With PBE, we obtain for Ti3PtAl4 in Pm an energy of formation of -0.51 eV per atom.
With PET-OMat-S (machine-learned potential), we obtain for GaAl5P3As3 in P3m1 a shear modulus (Hill average) of 42.73 GPa, a Young's modulus (Hill average) of 107.3 GPa, an elastic constant C11 of 135.2 GPa, an elastic constant C12 of 49.87 GPa, an elastic constant C13 of 33.55 GPa and an elastic constant C33 of 153.0 GPa.
With PBEsol, we obtain for BaZrTi2O7 in Imma an energy of formation of -3.15 eV per atom.
Calculations on GaPO4 in I-4 with r2SCAN0 yield a computed band gap of 7.90 eV. Experimentally, GaPO4 (P3121) has a band gap of 7.1 eV.
With r2SCAN, we obtain for WHf2MoS5Se3 in Pm (remark: doubtful: it includes the strain energy of another functional's geometry) an energy of formation of -1.04 eV per atom.
With PBE, we obtain for CdTaO3 in Pm-3m (at the lattice parameters of HgTaO3) a density of states within about 0.2 eV of the Fermi level of 0.399 states/eV per atom.
Calculations on VFeN2 in P-4m2 with PBE yield a density of states within about 0.2 eV of the Fermi level of 0.740 states/eV per atom, a mean Fermi velocity of 2.233 10⁵ m/s, a spin polarisation near the Fermi level of 1.12 % and a largest spin moment on one atom of 0.375 μB.
Calculations on Sr2HfSnO6 in P4/mmm with PBEsol yield an elastic constant C33 of 342.9 GPa and an elastic constant C44 of 83.14 GPa.
Calculations on FePtPdNi in P2/m (uniaxial [100] strain of +1.5%) with PET-OMat-S (machine-learned potential) yield a volume of 13.2 Å³ per atom.
Calculations on CuPt-ordered InGaP2 in R3m ((0001) in-plane biaxial strain of +2%) with PBE yield a lattice constant a of 4.134 Å, a lattice constant c of 19.74 Å, a density of 4.203 g/cm³, a mean distance to the nearest neighbour of 2.451 Å, a shortest distance from Ga to its first shell of neighbours of 2.381 Å and a longest distance from Ga to its first shell of neighbours of 2.492 Å.
Calculations on Co3GeSi4 in R3 with MACE-MPA-0 (machine-learned potential) (remark: doubtful: it relaxed to a cell whose proportions differ from the given one's by over 8%) yield an energy of formation of -0.08 eV per atom.
With PET-OMat-S (machine-learned potential), we obtain for ScNi2 in Fd-3m a volume of 13.7 Å³ per atom. As measured, it has a volume of 13.72 Å³/atom (diffraction).
Calculations on Nb4VN5 in P-6m2 (+2% biaxial strain in the (0001) plane) with LDA yield a volume of 10.4 Å³ per atom.
With LDA, we obtain for cubic perovskite KMgF3 a computed band gap of 6.93 eV.
Calculations on TaTi2NbO8 in Pmmm with PBEsol yield a net moment of 0.01 μB per atom.
With LDA, we obtain for diamond-cubic Ge a shear modulus (Hill average) of 55.33 GPa, a Young's modulus (Hill average) of 132.5 GPa, an elastic constant C11 of 127.9 GPa, an elastic constant C12 of 45.31 GPa and an elastic constant C44 of 67.32 GPa. In the lab, it shows a shear modulus of 54.6 GPa, a Young's modulus of 131.7 GPa (298 K), a C11 of 128.9 GPa (single crystal, 298 K), a C12 of 48.3 GPa (single crystal, 298 K, adiabatic) and a C44 of 66.66 GPa (single crystal, 298 K).
Calculations on Sn2S3Se in Imm2 ((001) in-plane biaxial strain of -0.75%) with PET-OMat-S (machine-learned potential) yield an energy relative to the unstrained cell of 0.569 meV/atom and a mean in-plane stress, positive in tension of -0.491 GPa.
With MACE-MPA-0 (machine-learned potential), we obtain for an atomically thin sheet of SnO (remark: without LO-TO splitting) a top optical phonon of 409 cm⁻¹.
With PBEsol, we obtain for LaLuO3 in P63/mmc (at the lattice parameters of YLuO3) a computed band gap of 3.43 eV. In the lab, unstrained LaLuO3 (perovskite, Pnma) shows an optical gap of 5.6 eV.
Calculations on GeAs2S2Te2 in Imm2 with SevenNet-l3i5 (machine-learned potential) yield a volume of 28.0 Å³ per atom.
With PBE, we obtain for HfSiO4 in F-43m a volume of 23.5 Å³ per atom. In experiments on HfSiO4 (I41/amd), the volume is 10.73 Å³/atom (diffraction).
Calculations on LiCaAgAl in F-43m with PET-OMAD-S (machine-learned potential) yield a bulk modulus of 46 GPa.
Calculations on Li2CuCl3 in P-3m1 (at p = 3 GPa) with WC yield a volume of 15.5 Å³ per atom.
Calculations on BiPd in P63/mmc with PBEsol yield a volume of 22.5 Å³ per atom. In experiments on BiPd (P63/mmc), the volume is 22.04 Å³/atom (diffraction).
Calculations on chalcopyrite LiInSe2 with MACE-MPA-0 (machine-learned potential) yield a lowest optical phonon at the zone centre (negative if imaginary) of 60.37 cm⁻¹.
Calculations on KNaCo4Se4 in C2/m with r2SCAN yield a density of states within about 0.2 eV of the Fermi level of 0.450 states/eV per atom, a spin polarisation near the Fermi level of 3.00 % and a largest spin moment on one atom of 1.944 μB.
Calculations on SnGe in P63/mmc with PBE (remark: doubtful) yield a density of states at the Fermi level of 0.465 states/eV per atom and a mean Fermi velocity of 10.39 10⁵ m/s.
With vdW-DF-cx, we obtain for FeCoPtNi in Pmmm an energy of formation of -0.13 eV per atom.
Calculations on CsPbClI2 in Pmmm (at p = 4 GPa) with PBEsol yield a computed band gap of 1.85 eV.
With PBEsol, we obtain for In2BSb3 in P-3m1 ((11-20) in-plane biaxial strain of -2%) (remark: doubtful) an energy relative to the unstrained cell of 6.300 meV/atom.
Calculations on B2NP in P-6m2 with r2SCAN+rVV10 yield a lattice constant a of 2.910 Å, a lattice constant c of 6.788 Å, a density of 2.222 g/cm³ and a mean distance to the nearest neighbour of 1.680 Å.
Calculations on Hf3Cr3C4 in P3m1 with r2SCAN yield a density of 9.509 g/cm³, a mean distance to the nearest neighbour of 2.118 Å, a lattice constant a of 3.177 Å, a lattice constant c of 14.78 Å and a mean distance from the Cr site to its 3 nearest neighbours of 2.030 Å.